* NbInI8 (Cmcm): HSE06 theoretical band gap 1.48 eV
* ScAsO4·H2O (C2/c): DD-r²SCANH with spin-orbit coupling excess of the least direct gap over the band gap by DD-r2SCANH 0.00 eV
* α-PbO2-type MnF2: r²SCAN with spin-orbit coupling in second variation orbital moment of the most magnetic atom in r2SCAN 0.000 μB
* Al2Na5P (P-6m2): LAK density 1.82 g/cm³, energy above competing phases 46 meV/atom, states at Fermi level 0.04 per eV per atom
* LaLiO2 (I41/amd): r2SCAN density 4.64 g/cm³, energy above competing phases 143 meV/atom, cohesive energy 5.70 eV/atom
* FeScBr (P4/nmm): r²SCAN+rVV10 theoretical band gap 0.00 eV
* alpha-MoO3, compare: structure: RPBE against the same structure energy in RPBE above the lower structure in its try's report 22 meV per atom
* Bi2CdBa (I4/mmm): r2SCAN magnetic moment 0.00 μB per atom
* CsRbSe (F-43m): HSE06 theoretical least direct gap 3.16 eV
* CuClF (Pmmn): r²SCAN+rVV10 (remark: the magnetic order is undecided) magnetic moment 0.00 μB per atom
* HgAu2S2 (C2/c): r²SCAN+rVV10 formation energy -0.07 eV per atom
* Li8O7B2 (P-1): HSE06 theoretical band gap 6.30 eV
* VW2CP (Cmcm): r2SCAN bulk modulus 257 GPa
* NaMg2GaS4 (I-4): HSE06 theoretical least direct gap 3.73 eV
* TiP2 (Pnma): PBEsol volume 13.7 Å³ per atom
* SnKP (P63mc): PBE volume 30.6 Å³ per atom
* AgAsSe2 (R-3m): r²SCAN+rVV10 theoretical band gap 0.05 eV; vs expt.: AgAsSe2 (rocksalt (B1), Fm-3m): band gap = 0.9 eV
* AlLuO3 (R-3): HSE06 theoretical least direct gap 6.44 eV, density 7.37 g/cm³, energy above competing phases 26 meV/atom; vs expt.: AlLuO3 (perovskite, Pnma): density = 8.34 g/cm³ (single crystal)
* FeBaTeO6 (C2): r²SCAN+U (remark: the magnetic order is undecided) magnetic moment 0.44 μB per atom
* Mo2FeCsO8 (C2/m): r²SCAN+U density 3.72 g/cm³, energy above competing phases -13 meV/atom
* ReLiO4 (P3121), gap: HSE06, wavelength: 589, thickness: 500: r²SCAN with independent particles and HSE06's gap, at 589 nm refractive index at 589 nm, if that lies below the direct gap 1.80, birefringence at 589 nm, if that lies below the direct gap 0.008
* PbCuPd (Cmcm): r2SCAN shear modulus 27 GPa, Young's modulus 75 GPa
* G-phase Co16Ti6Si7: r2SCAN formation energy -0.53 eV per atom
* BiMnO3 (R-3): HSE06 magnetic moment 0.80 μB per atom; vs expt.: BiMnO3 (C2/c): net moment = 0.78 μB/atom (at 5 K)